Calculated properties

- CsCNSe in Pnma, (010) surface, 9.5 Å film: HSE06 calculated E$_g$ (direct) 4.694 eV
- TlHF2, (100) film, about 9 Å thick (on the ordered crystal's own axes): sX-LDA calculated E$_g$ (direct) 4.332 eV
- Cs2SeCl6 in Fm-3m, (110) surface, 3.6 Å film: HSE06 calculated E$_g$ (direct) 4.011 eV
- KGeNO in Pca21, (100) surface, 5.7 Å film: GGA-PBEsol calculated E$_g$ (direct) 2.195 eV
- cubic Ba$_2$CaO$_6$W in Fm$\bar{3}$m, #225, (110) face, thickness t = 11.8 Å: r²SCAN+rVV10 calculated E$_g$ (direct) 3.133 eV [measured: bulk Ba2CaO6W (I4/m): optical gap = 3.6 eV (at room temperature, from the onset of optical absorption)]
- melilite-type Be$_2$O$_7$SiY$_2$: r²SCAN calculated E$_g$ (direct) 5.935 eV
- monoclinic BaMoO$_4$ in P2$_1$/m, #11, (001) face, thickness t = 22.4 Å: r²SCAN calculated E$_g$ (direct) 4.424 eV [measured: bulk BaMoO4 (scheelite, I41/a): optical gap = 4.3 eV (powder, solid-state synthesis at 900 C, crystallite size 154 nm, UV-Vis absorption)]
- orthorhombic GaIn$_4$P$_4$Sb in Imm2, #44, (100) face, thickness t = 8.4 Å: HSE12s+SOC calculated E$_g$ (direct) 1.195 eV
- Ta2Cr2O11 in R-3m: HSE06+D3 calculated E$_g$ (direct) 3.202 eV, hole effective mass (harmonic mean over directions) 2.015 mₑ
- monoclinic AsAuO$_3$ in C2/m, #12, (100) face, thickness t = 9.7 Å: HISS+SOC calculated E$_g$ (direct) 1.364 eV
- orthorhombic GaNO$_2$Zn$_2$ in Cmc2$_1$, #36, (100) face, thickness t = 4.8 Å: r²SCAN+D4 calculated E$_g$ (direct) 2.050 eV
- monoclinic Mg$_2$Se$_3$TeZn$_2$ in Cm, #8, (010) face, thickness t = 10.4 Å: HISS calculated E$_g$ (direct) 3.466 eV
- trigonal Cl$_6$CsInZn in P312, #149, (11$\bar{2}$0) face, thickness t = 12.9 Å: GGA-PBEsol calculated E$_g$ (direct) 3.454 eV
- K5HBr4 in I4/mmm, (110) surface, 13.0 Å film: optB88-vdW calculated E$_g$ (direct) 3.381 eV
- Cd3HgSeTe3 in Cm, (010) surface, 4.5 Å film: HSE06 calculated E$_g$ (direct) 2.479 eV
- FIRb, (101) thin film, approximately 8 Å thick, indexed in the ordered unit cell, with Cs on the outermost Rb sites: r²SCAN calculated E$_g$ (direct) 2.019 eV
- monoclinic Al$_2$GaTe$_3$ in C2/m, #12, 2D sheet, 2-layer: HISS calculated E$_g$ (direct) 2.599 eV
- B4 MgS: GW (G0W0@r²SCAN) calculated E$_g$ (direct) 5.242 eV
- monoclinic Ag$_2$HgS$_3$SeSi in Cm, #8: SCAN+rVV10 calculated E$_g$ (direct) 0.746 eV
- monoclinic GeSi$_2$Sn in P2/m, #10, (100) face, d$_{slab}$ = 6.7 Å, hydrogen termination: HISS+SOC calculated E$_g$ (direct) 1.183 eV
- orthorhombic BiSbSc$_2$ in Pbcm, #57, (010) face, thickness t = 3.6 Å: sX-LDA calculated E$_g$ (direct) 0.689 eV
- orthorhombic In$_2$STe$_2$ in Imm2, #44: HSE12 calculated E$_g$ (direct) 2.158 eV
- monoclinic AsRuSe in P2$_1$, #4, (100) face, thickness t = 11.2 Å: mTASK calculated E$_g$ (direct) 0.556 eV
- orthorhombic Pb$_2$SeTe in Pmmn, #59: r²SCAN calculated E$_g$ (direct) 0.780 eV [measured: PbSe0.5Te0.5 (alloy, Fm-3m): band gap = 0.3 eV (300 K, optical gap)]